| Formula | Symmetry | System | lab value | Functional | Remark | Result |
|---|---|---|---|---|---|---|
| Hf3Zr2C4N | Cm | - | - | PBEsol | - | calculated band gap 0.00 eV |
| AlBP₂ | #156 | - | - | r²SCAN | doubtful: it includes the strain energy of another functional's geometry | E_form 0.01 eV per atom |
| YAlO3 | Pm-3m | on the lattice of LaAlO3 | - | MACE-MPA-0 (machine-learned potential) | - | frequency of the lowest Γ-point optical mode (negative values denote imaginary frequencies) -133.8 cm^-1 |
| HfZr₄S₅Se₅ | #156 | - | - | PBE | doubtful: it includes the strain energy of another functional's geometry | E_form -1.47 eV per atom |
| Mg2Pb | Fm-3m | +2% uniaxial strain along [110], other dimensions held | - | PET-OMat-S (machine-learned potential) | - | frequency of the lowest Γ-point optical mode (negative values denote imaginary frequencies) 151.6 cm^-1 |
| zinc blende HgS | - | fixed CdS cell | HgS (P3221): bulk modulus = 19.4 GPa (powder, high-pressure X-ray diffraction to 20 GPa) | LDA | - | K0 78 GPa |
| hexagonal Ni2In | P63/mmc | - | a = 4.19, c = 5.16 Å (B8_2) | PBEsol | - | lattice constant a 4.250 Å; c lattice constant 5.164 Å; mass density 9.546 g/cm3; nearest-neighbor distance averaged over all atoms 2.497 Å |
| VS2 | - | sheet, +1.5% uniaxial strain in its plane, at right angles to a shortest lattice vector | - | PBEsol | - | nearest-neighbor distance averaged over all atoms 2.336 Å; thickness excluding van der Waals radii 2.955 Å; shortest S–neighbor distance in the first coordination shell 2.336 Å; largest S–ligand distance in the first coordination shell 2.347 Å; resulting in-plane strain in the transverse direction -0.389 % |